First-principles data

Task: estimate the r2SCAN meta-GGA result for Pb3Cd2S3Te2 (space group R3m, no. 160) (+3% strain applied along the [1-100] axis).
Answer: average volume per atom 27 Å^3/atom

Q: What does HSE06 hybrid DFT give for the thallium lead bromide Tl2PbBr4 (space group C2/m, no. 12) (-1.2% strain applied along the [100] axis)?
A: The average volume per atom is 38 Å^3/atom.

Task: estimate the GGA-PBEsol result for URhSn5 (space group P4/mmm).
Answer: average volume per atom 23 Å^3/atom

Task: estimate the r2SCAN meta-GGA result for CaPbHgO2Cl2 (space group Cm, no. 8).
Answer: average volume per atom 21 Å^3/atom

Q: What does GGA-PBEsol give for intermetallic YAu2Zn5 (space group Immm, no. 71) ((001)-plane biaxial strain: -0.75%)?
A: The average volume per atom is 17 Å^3/atom.

Q: What does r2SCAN meta-GGA give for the gallium bismuth telluride GaBiTe2 (space group R-3m, no. 166)?
A: The average volume per atom is 31 Å^3/atom.

Q: What does HSE06 hybrid DFT give for Zn3PbHg2S6 (space group P1)?
A: The average volume per atom is 24 Å^3/atom.

Q: What does r2SCAN+rVV10 give for Sr2TeCl2 (space group R-3m, no. 166)?
A: The average volume per atom is 34 Å^3/atom.

Task: estimate the HSE06 hybrid DFT result for ThCr2Si2-type NpCo2Si2 (remark: not the ground state).
Answer: average volume per atom 15 Å^3/atom

Q: What does rev-vdW-DF2 give for Ga4AlInN6 (space group Cmmm)?
A: The average volume per atom is 10 Å^3/atom.

Q: What does r2SCAN meta-GGA give for La2Au2AlInGa4 (space group Pmm2, no. 25)?
A: The average volume per atom is 21 Å^3/atom.

Task: estimate the MACE-MPA-0 (machine-learned potential) result for K7CuO4 (space group Imm2) (remark: doubtful: it relaxed to a cell whose proportions differ from the given one's by over 8%).
Answer: average volume per atom 25 Å^3/atom

Task: estimate the PET-OMat-S (machine-learned potential) result for intermetallic Au3Bi (space group I4/mmm, no. 139).
Answer: average volume per atom 21 Å^3/atom

Q: What does r2SCAN meta-GGA give for Ag5Al4 (space group P-1) (-0.75% uniaxial strain along [001])?
A: The average volume per atom is 16 Å^3/atom.

Q: What does r2SCAN+SOC give for Sc8AsP3Te4 (space group R-3m)?
A: The average volume per atom is 22 Å^3/atom.

Q: What does CHGNet 0.3.0+D3(BJ) (machine-learned potential) give for cubic monocalcium silicate perovskite (at 9 GPa)?
A: The average volume per atom is 9 Å^3/atom.
When CaSiO3 (P-1) at ambient pressure is measured, the volume is 13.36 Å³/atom (diffraction).